According to GFN1-xTB (tight binding), 3R-WS2 (R3m, #160) (ε_biax = -3.6% in the (0001) plane, all other strains zero) has a hole conductivity effective mass (directional harmonic mean) of 0.710 m₀, a strain energy of 36.65 meV per atom and an average in-plane stress (σ_xx + σ_yy)/2 (tensile > 0) of -10.41 GPa. In experiments on WS2 (single-layer 2H, P63/mmc), the hole mass is 0.45 m_e (monolayer, doped, 85 K, ARPES).

According to GFN1-xTB (tight binding), Si5GeN8 (Pm, #6) ((001) in-plane biaxial strain of +1.5%) has a hole conductivity effective mass (directional harmonic mean) of 1.816 m₀, a strain energy of 5.110 meV per atom and an average in-plane stress (σ_xx + σ_yy)/2 (tensile > 0) of 4.661 GPa.